First-principles data

Measurements on Fe3(PO4)2 (P21/c) find a volume of 11.52 Å³/atom (60 K, diffraction).
Task: estimate the r2SCAN+U result for Fe3(PO4)2 (Pbca, no. 61).
Answer: volume 12.8 Å^3/atom

Task: estimate the r2SCAN+rVV10 result for Mn2MoCl7 (C2).
Answer: volume 22.4 Å^3/atom

Q: What does r2SCAN meta-GGA give for ScCoAl (R-3m)?
A: The volume is 15.7 Å^3/atom.

Q: What does r2SCAN+rVV10 give for RbTaN2Br6 (I-4m2, no. 119)?
A: The volume is 29.2 Å^3/atom.

Task: estimate the r2SCAN+D4 result for PH4Cl3 (P-1, no. 2).
Answer: volume 16.3 Å^3/atom

In the lab, Li7O2Br3 (I4/mmm) shows a volume of 14.66 Å³/atom (diffraction).
Task: estimate the r2SCAN meta-GGA result for layered antiperovskite Li7O2Br3 (I4/mmm).
Answer: volume 13.9 Å^3/atom

Task: estimate the r2SCAN meta-GGA result for SiO2N (Imma, no. 74).
Answer: volume 14.2 Å^3/atom

Q: What does GGA-PBEsol give for inverse perovskite Sc3InC?
A: The volume is 18.2 Å^3/atom.

When Cd (P63/mmc) is measured, the volume is 21.59 Å³/atom (diffraction).
Q: What does r2SCAN meta-GGA give for Cd (P-3m1, no. 164)?
A: The volume is 22.2 Å^3/atom.

Measurements on BaAl2Si2 (Pnma) find a volume of 23.16 Å³/atom (298 K, diffraction).
Q: What does r2SCAN meta-GGA give for BaAl2Si2 (Pnma, no. 62)?
A: The volume is 23.4 Å^3/atom.

Task: estimate the GGA-PBE result for K2CuVS4 (Fddd).
Answer: volume 25.8 Å^3/atom

Task: estimate the r2SCAN meta-GGA result for SrFeO3 (R-3m).
Answer: volume 11.7 Å^3/atom

Q: What does r2SCAN+rVV10 give for BaFe2Sb2 (I4/mmm)?
A: The volume is 25.4 Å^3/atom.

Task: estimate the r2SCAN meta-GGA result for Cu2Ni3O8 (C2/m, no. 12).
Answer: volume 10.2 Å^3/atom

Task: estimate the HSE06 hybrid DFT result for Rb2CuAuBr6 (C2/m, no. 12).
Answer: volume 35.5 Å^3/atom

Task: estimate the r2SCAN meta-GGA result for HfNiP (Pnma, no. 62).
Answer: volume 13.7 Å^3/atom

As measured, ReO2 (Pbcn) has a volume of 10.41 Å³/atom (diffraction).
Task: estimate the GGA-PBE result for ReO2 (Pa-3).
Answer: volume 10.3 Å^3/atom

Q: What does r2SCAN meta-GGA give for BaRh2PbBi (I4mm, no. 107)?
A: The volume is 26.2 Å^3/atom.

Task: estimate the r2SCAN meta-GGA result for Na4Ni2O5 (C2, no. 5).
Answer: volume 12.7 Å^3/atom

Task: estimate the HSE06+D3 result for NiS4 (P2/m, no. 10).
Answer: volume 16.8 Å^3/atom

Q: What does r2SCAN+U give for Co2MnMoO6 (R3, no. 146)?
A: The volume is 10.8 Å^3/atom.

Task: estimate the r2SCAN+rVV10 result for Ni2PdBr6 (C2/m).
Answer: volume 24.0 Å^3/atom

Task: estimate the r2SCAN meta-GGA result for Mn3InO4 (P-43m, no. 215).
Answer: volume 13.9 Å^3/atom

Q: What does r2SCAN+rVV10 give for ordered Cs0.5K0.5BeVO4 (P-3m1, no. 164)?
A: The volume is 14.8 Å^3/atom.